Formula	Symmetry	System	Functional	Remark	Maximum zone-center phonon frequency (no LO-TO splitting) [1/cm]	lab value
rhombohedral Pb$_{3}$MgSe$_{2}$Te$_{2}$	R3m	-	PBEsol	without LO-TO splitting	209	-
cubic Pd-Cu-Bi compound PdCu$_{4}$Bi	F$\bar{4}$3m	cell parameters taken from PdCu$_{4}$Sb	r2SCAN	without LO-TO splitting	325	-
TaAs	P-6m2	-	PBEsol	without LO-TO splitting	250	TaAs (I41md): highest zone-centre phonon 261 cm⁻¹ (at room temperature, by polarised Raman scattering, on a single crystal)
orthorhombic Sr-Ag-Ga-Al compound SrAg$_{2}$GaAl	Imm2	-	PBEsol	without LO-TO splitting	246	-
Ta4Nb3	P6/mmm	-1.2% biaxial strain in the (0001) plane	r2SCAN	without LO-TO splitting	335	-
trigonal Zr$_{2}$SnS$_{5}$Se	P3m1	-	SevenNet-0+D3(BJ) (machine-learned potential)	without LO-TO splitting	329	-
tetragonal Cd-La-Zn-In compound CdLaZnIn2	I-4m2, no. 119	-	PBEsol	without LO-TO splitting	189	-
cubic SnPo	F$\bar{4}$3m	-	PBEsol	without LO-TO splitting	102	-